Si3Ge (space group C2/m) was studied in hybrid DFT (HSE06), where its mean atomic volume equals 20.7 Å3/atom. CuAg (space group Pmmn) was studied in DFT-PBEsol, where its mean atomic volume equals 14.2 Å3/atom. Within vdW-DF3-opt1, Zr2Rh6B (space group Fm-3m) is found to have a mean atomic volume of 14.2 Å3/atom. Within PET-OMat-S (machine-learned potential), ZnCd5Se6 (space group C2) is found to have an enthalpy of formation of -0.52 eV per atom. nickel trifluoride (space group Pm-3m) (using the TiF3 cell parameters) was studied in MS1, where its Fermi velocity averaged over the Fermi surface equals 4.939 10⁵ m/s and its spin polarization near the Fermi level equals 93.79 %. AgYAl (space group P63/mmc) (on the lattice of MgYAl) was studied in DFT-PBEsol, where its D(E) averaged from about 0.2 eV below to about 0.2 eV above E_F equals 0.665 states/eV per atom. Within DFT-PBEsol, NbAgCo3Ni (space group R3m) (biaxial ε_∥ = -0.75%, (0001) plane) (remark: without LO-TO splitting) is found to have a maximum zone-center phonon frequency (no LO-TO splitting) of 403 1/cm. Within DFT (r2SCAN), Zr2CoNi (space group P2_1/m) is found to have a lowest Γ-point phonon frequency excluding acoustic modes (imaginary reported as negative) of 91.42 1/cm. Sr3CaO4 (space group P-43m) was studied in MACE-MPA-0 (machine-learned potential), where its polycrystalline transverse sound velocity equals 2.268 km/s and its elastic-constant Debye temperature T_D equals 273.3 K. Within DFT (r2SCAN), orthorhombic perovskite BTO is found to have a mean atomic volume of 13.0 Å3/atom. In the lab, it shows a volume of 12.85 Å³/atom (diffraction). V3PdCu (space group I4mm) was studied in DFT-PBEsol, where its enthalpy of formation equals -0.12 eV per atom. Within hybrid DFT (HSE06), GeSe2 (space group I4/mcm) (remark: without LO-TO splitting) is found to have a maximum zone-center phonon frequency (no LO-TO splitting) of 276 1/cm. Ga3BNSb3 (space group Amm2) was studied in DFT (r2SCAN), where its elastic-constant Debye temperature T_D equals 325.1 K. Within DFT (r2SCAN), Ti2ZrVGe2 (space group P-4m2) is found to have an enthalpy of formation of -0.52 eV per atom. Ag5Y (space group P4/mmm) was studied in BEEF-vdW (remark: without LO-TO splitting), where its maximum zone-center phonon frequency (no LO-TO splitting) equals 143 1/cm. AuAg (space group R-3m) was studied in PET-OMAD-S (machine-learned potential), where its compression modulus equals 138 GPa. Mg4ZnCdO6 (space group C2/m) was studied in hybrid DFT (HSE06), where its theoretical band gap equals 3.90 eV. Within WC, CdHg3S4 (space group P-43m) (using the MgHg3S4 cell parameters) is found to have a theoretical band gap of 0.00 eV. Within optB86b-vdW, NaRhTe2 (space group P-3m1) is found to have a theoretical band gap of 0.17 eV. InMoO4F (space group C2/m) (under 6 GPa) was studied in DFT (LDA), where its mean atomic volume equals 13.3 Å3/atom. ZrGe3Si2N8 (space group R-3m) was studied in MS0, where its theoretical band gap equals 1.78 eV. Within DFT (r2SCAN), Ga5P4Bi (space group R3m) is found to have a lowest Γ-point phonon frequency excluding acoustic modes (imaginary reported as negative) of 31.39 1/cm. Within TASK, KNaIn2I2Br2 (space group P2/m) is found to have a m_e* of 0.81 m₀. AlB2N3 (space group P6_3mc) (under 12 GPa) was studied in PET-OMAD-S (machine-learned potential), where its mean atomic volume equals 7.1 Å3/atom.